DFT results

- 4H-SnS2: HSE06@PBE calculated width of the largest electronic gap close to EF 1.893 eV, calculated E_LUMO − E_HOMO 1.893 eV [expt.: band gap = 2.22 eV (4-layer polytype, optical absorption)]
- Br1 Cl1 N2 Th2 (P21/m), Te-for-Br substitution, 1 in every 4 substituted: HSEsol calculated width of the largest electronic gap close to EF 2.619 eV, calculated E_LUMO − E_HOMO 0.471 eV, total magnetization of the cell 1 Bohr magnetons, largest atomic spin magnetic moment 0.455 Bohr magnetons
- Cl2 Nb1 S2 (C2/m): HSE06@PBE calculated width of the largest electronic gap close to EF 2.126 eV, calculated E_LUMO − E_HOMO 2.126 eV [expt.: band gap = 1.89 eV (single crystal, 298 K, indirect, optical absorption)]
- Pb3ZrTi2O9 (Cmm2): LDA calculated width of the largest electronic gap close to EF 2.139 eV, calculated E_LUMO − E_HOMO 2.139 eV
- LaCl3 (P-3), S substituting for Cl, 1 in 18: HSE06 calculated width of the largest electronic gap close to EF 2.835 eV, calculated E_LUMO − E_HOMO 2.141 eV, total magnetization of the cell 1 Bohr magnetons, largest atomic spin magnetic moment 0.512 Bohr magnetons [expt.: undoped LaCl3 (P63/m): band gap = 7.0 eV]
- Mg4 N8 Si3 Sn1 (C2), Ga-for-Si substitution (site 2 of 2), 1 in every 6 substituted: PBEsol+D3(BJ) calculated width of the largest electronic gap close to EF 2.587 eV, calculated E_LUMO − E_HOMO 0.000 eV
- Pb2CdS2Se (P3m1), Bi substituting for Cd, 1 in 4: PBE calculated width of the largest electronic gap close to EF 0.565 eV, calculated E_LUMO − E_HOMO 0.000 eV
- Al3 As3 Ga2 P2 (Cm): HSE06@PBE calculated width of the largest electronic gap close to EF 2.123 eV, calculated E_LUMO − E_HOMO 2.123 eV
- monoclinic NaOH (P21/m), Sr substituting for Na, 1 in 16: r²SCAN+D4 calculated width of the largest electronic gap close to EF 3.213 eV, calculated E_LUMO − E_HOMO 0.000 eV
- In4Se3S (P3m1), neutral Se vacancy (site 3 of 3), 32-atom cell: LDA calculated width of the largest electronic gap close to EF 0.388 eV, calculated E_LUMO − E_HOMO 0.388 eV
- O3-NaCrO2 (R-3m): LDA (remark: not the ground state) calculated width of the largest electronic gap close to EF 1.216 eV, calculated E_LUMO − E_HOMO 1.216 eV
- K2AgBi (Cmcm), neutral Bi vacancy, 32-atom cell: rSCAN calculated width of the largest electronic gap close to EF 0.774 eV, calculated E_LUMO − E_HOMO 0.000 eV